[PET-OMat-S (machine-learned potential)] CuTlSe2 (space group I-42d): volume = 26.6 Å³ per atom [observed: volume = 24.81 Å³/atom (diffraction)]
[LDA+U] PrNi2In (space group Pmma): density of states within about 0.4 eV of the Fermi level = 0.625 states/eV per atom, spin polarisation near the Fermi level = 3.87 %, largest spin moment on one atom = 1.939 μB
[HSE06 hybrid DFT] 3R-AgScO₂: hole mass (harmonic mean over directions) = 0.716 m_e
[r2SCAN meta-GGA] tetragonal CuHg₂BSe₂S₂ (space group P4̄), superlattice with 2/2 periodicity: formation energy = -0.25 eV per atom
[HSE06+D3] Po₃Bi₂, two-dimensional crystal, bilayer, one layer rotated by 180°, Po over deeper-lying Po: electron affinity = 4.44 eV
[BEEF-vdW] hexagonal MgPtAl (space group P6₃/mmc): formation energy = -0.78 eV per atom
[rVV10] hexagonal UCuSn (space group P6₃/mmc) (remark: doubtful: it includes the strain energy of another functional's geometry): formation energy = -0.03 eV per atom
[DFT (PBEsol)] orthorhombic Co₂PtPdCuSi (space group Pmm2), superlattice with 3/3 periodicity: volume = 13.9 Å³ per atom
[RPA@r2SCAN] hexagonal VNiSi (space group P6₃/mmc): formation energy = -0.45 eV per atom
[SCAN] monoclinic Y₂PdPb (space group P2₁/m) (remark: doubtful: it includes the strain energy of another functional's geometry): formation energy = -0.95 eV per atom
[SG4] 6R-TaS2 (space group R3m): density of states within about 0.4 eV of the Fermi level = 0.510 states/eV per atom
[r2SCAN meta-GGA] tetragonal AlGaTe₂ (space group P4/nmm), superlattice with 2/2 periodicity: density of states within about 0.4 eV of the Fermi level = 0.396 states/eV per atom